{"formula": "ilmenite-type MnNiO3", "case": "(11-20) biaxial strain, ε∥ = -2.4%, ε⊥ = 0", "xc": "PBE+U", "calculated band gap [eV]": 1.71, "experimental value": "MnNiO3 (rhombohedral, R-3): band gap 2.2 eV (nanostructure, UV-visible absorption)"}
{"formula": "SnSrHf2O6", "sg": "P4/mmm", "xc": "WC", "remark": "doubtful: it includes the strain energy of another functional's geometry", "formation energy [eV per atom]": -3.15}
{"formula": "MoSeTe", "sg": "P-6m2", "case": "-3% biaxial strain in the (0001) plane", "xc": "rev-vdW-DF2", "remark": "doubtful", "energy relative to the unstrained cell [meV/atom]": 25.37}
{"formula": "In2Si2O7", "sg": "C2/m", "xc": "PBEsol0", "calculated smallest direct gap [eV]": 5.135}